Experiment gives NbO (Pm-3m) a volume of 12.44 Å³/atom (diffraction). r2SCAN+rVV10 predicts that NbO (Pm-3m) has a volume of 12.7 Å³/atom.

PET-OMAD-S+D3(BJ) (machine-learned potential) gives half-Heusler IrTiAs (ε_biax = -0.5% in the (001) plane) a volume of 16.4 Å³/atom.